DFT results

We ran MACE-MPA-0 (machine-learned potential) on rutile NbO2 and found that its volume per atom is 12.2 Å³/atom. Experimentally, NbO2 (I41/a) has a volume of 11.72 Å³/atom (diffraction).
When Sn3SiO8 in R-3 (+0.5% biaxial strain in the (0001) plane) is calculated with PBEsol, the volume per atom is 10.2 Å³/atom.
We ran PBE on ordered Sn0.4Ge0.6Te in Cm and found that its volume per atom is 30.1 Å³/atom.
We ran PBEsol on Rb3TaO8 in I-42m and found that its volume per atom is 16.5 Å³/atom. Measurements on Rb3TaO8 (I-42m) find a volume of 16.76 Å³/atom (diffraction).
We ran MACE-MPA-0 (machine-learned potential) on CuIn2Sn2 in C2/c (-4.5% uniaxial strain along [010]) and found that its volume per atom is 23.8 Å³/atom.
When NaLi2Te3 in P-62m is calculated with LDA, the volume per atom is 26.3 Å³/atom.
We ran GFN1-xTB (tight binding) on In6P4SbAs in C2 and found that its volume per atom is 27.8 Å³/atom.
We ran SevenNet-l3i5 (machine-learned potential) on MgTi2O4 in Fd-3m (at 2.5 GPa) and found that its volume per atom is 11.0 Å³/atom.